Calculated properties

## tetragonal MgAg2SiTe4 (I-42m), ε_[110] = -0.5%, uniaxial
PBEsol results
CBM effective mass: 0.09 m0

## monoclinic Hf2Ta3Sb4 (Cm)
r2SCAN-L results
calculated E_gap: 0.00 eV

## tetragonal CaNiCoC2 (I-4m2)
r2SCAN+rVV10 results
remark: doubtful: it includes the strain energy of another functional's geometry
heat of formation: 0.03 eV/atom

## orthorhombic Ga4PAsSb2 (Amm2), under 1 GPa
r2SCAN results
calculated Eg^dir: 0.384 eV

## orthorhombic Sr2Nb2O7 (Cmc21), uniaxially strained by -3% along [100], zero transverse strain
r2SCAN results
mean distance to the closest neighbouring atom: 1.995 Å
shortest bond length from Sr to its first coordination sphere: 2.438 Å
longest Sr–neighbour distance in the first coordination sphere: 3.069 Å

## tetragonal MnCoNbSi2 (I-4m2)
MACE-MPA-0 (machine-learned potential) results
remark: not the ground state
modulus of rigidity (Hill average): 86.71 GPa
VRH-averaged elastic modulus E: 225.4 GPa
elastic stiffness coefficient c11: 273.2 GPa
elastic stiffness coefficient c12: 135.8 GPa
elastic stiffness coefficient c13: 151.5 GPa
elastic stiffness coefficient c33: 266.3 GPa

## tetragonal HfAlGa2 (P4/mmm)
r2SCAN results
density of states within about 0.2 eV of the Fermi energy: 0.403 states/eV per atom
average band velocity magnitude at EF: 8.129 10⁵ m/s
modulus of rigidity (Hill average): 42.21 GPa
VRH-averaged elastic modulus E: 112.3 GPa
elastic stiffness coefficient c11: 144.2 GPa
elastic stiffness coefficient c12: 92.50 GPa

## alpha-BeO, ε_[1-100] = -3.6%, uniaxial
PBEsol results
cell volume per atom: 6.7 Å³ per atom
observed: unstrained BeO (P63mc): volume = 6.90 Å³/atom (diffraction)

## triclinic C10H8Cl2CuI2N2 (P-1), ε_[100] = +0.5%, uniaxial
r2SCAN-L results
largest local magnetic moment (spin contribution): 0.540 μ_B

## orthorhombic Hf3SiO (Cmcm), under 1.5 GPa
r2SCAN results
density of states within about 0.2 eV of the Fermi energy: 0.260 states/eV per atom

## Mo2GaC (P-6m2), +0.75% shear strain between [1-100] and [11-20]
r2SCAN results
mean distance to the closest neighbouring atom: 2.315 Å
shortest bond length from Mo to its first coordination sphere: 2.170 Å
longest Mo–neighbour distance in the first coordination sphere: 2.172 Å

## rhombohedral PbCdSSe (R-3m)
AM05 results
harmonic mean of the directional hole effective masses: 0.418 m0

## Y2C3N6 (C2/m), +1% uniaxial strain along [010]
PBEsol results
calculated E_gap: 2.40 eV

## Ag3CuSe2 (R32)
LDA results
density of states within about 0.2 eV of the Fermi energy: 0.063 states/eV per atom

## triclinic C12H12N2Te2 (P-1), ε_[001] = +2.4%, uniaxial
HSE06+D3(BJ) results
calculated Eg^dir: 2.125 eV
harmonic mean of the directional hole effective masses: 1.324 m0

## orthorhombic Mn3Sn2 (Pnma), [100], [010] shear strain component = +5.4%
r2SCAN results
density of states within about 0.4 eV of the Fermi energy: 0.601 states/eV per atom
spin polarization around the Fermi energy: -43.70 %
largest local magnetic moment (spin contribution): 3.809 μ_B
observed: unstrained Mn3Sn2 (Pnma): ordered moment = 3 μB (powder, for Mn, neutron diffraction at low temperature)

## trigonal Zr3PtS8 (P-3m1)
HSE06+D3 results
D_calc: 4.571 g/cm3
mean distance to the closest neighbouring atom: 2.509 Å
lattice parameter a: 3.620 Å
unit cell dimension c: 23.21 Å
average of the 6 shortest interatomic distances from the Zr site: 2.548 Å

## Na2YAsO4 (P2/m)
HSE06 results
remark: doubtful: it includes the strain energy of another functional's geometry
heat of formation: -1.99 eV/atom

## monoclinic SiSSe (P21/c), uniaxially strained by +2% along [001], zero transverse strain
HSE06+D3 results
calculated E_gap: 3.86 eV

## beta-InSe, under 2 GPa
LDA (VWN) results
calculated Eg^dir: 0.260 eV
observed: InSe (P63/mmc): band gap = 1.34 eV (as the energy of the lowest free exciton, at 17 K, by optical absorption, on a single crystal)

## tetragonal AgPbOBr (P4/nmm), under 2 GPa
r2SCAN+rVV10 results
relative volume change: -8.559 %

## beta-Li3PO4, ε_[100] = -3%, uniaxial
G0W0+BSE results
binding energy of the lowest Q = 0 exciton: 1.318 eV
refractive index n at 589 nm with electron-hole interaction: 1.608
observed: unstrained Li3PO4 (Pmn21): refractive index = 1.55 (at 589 nm, least principal value, optical mineralogy)

## tetragonal CoPd (P4/mmm)
PBEsol results
remark: without LO-TO splitting
highest optical phonon frequency at Γ: 235 cm-1

## wurtzite MgTe (P63mc)
MS0 results
harmonic mean of the directional hole effective masses: 0.522 m0

## orthorhombic Ni4P2O9 (Pnma)
r2SCAN results
lattice parameter a: 8.370 Å
lattice parameter b: 6.272 Å
unit cell dimension c: 13.12 Å
D_calc: 4.250 g/cm3
mean distance to the closest neighbouring atom: 1.666 Å

## tetragonal Sc5PdGe4 (P4/mmm)
HSE06 results
bulk elastic modulus: 90 GPa

## cubic NaSrHgBi (F-43m), -1.5% (001) biaxial strain
PBEsol+D3(BJ) results
remark: doubtful: the gap is so narrow that the bands may be inverted
harmonic mean of the directional hole effective masses: 0.246 m0

## orthorhombic Y2TaN3O (Immm)
r2SCAN+D3(BJ) results
cell volume per atom: 13.4 Å³ per atom

## trigonal CoCu2 (P-3m1)
EAM (force field) results
elastic stiffness coefficient c44: 46.06 GPa
Poisson's ratio from the Hill-averaged bulk and shear moduli: 0.316
vL (polycrystal): 4.835 km s⁻¹
aggregate shear-wave velocity VS: 2.506 km s⁻¹
Debye temperature ΘD from the average sound velocity: 368.9 K

## Mg2Fe2Ge2N (C2/m), +1.5% biaxial strain in the (010) plane, other dimensions held
r2SCAN results
density of states within about 0.2 eV of the Fermi energy: 0.492 states/eV per atom
direction-averaged in-plane stress σip (positive for tension): 3.568 GPa

## TiZrNiSi3 (Amm2)
BEEF-vdW results
cell volume per atom: 15.3 Å³ per atom

## Cs4Tl4Te4SeS (P-1), -1.5% biaxial strain in the (001) plane
GAM results
strain energy: 1.321 meV/atom
direction-averaged in-plane stress σip (positive for tension): -0.271 GPa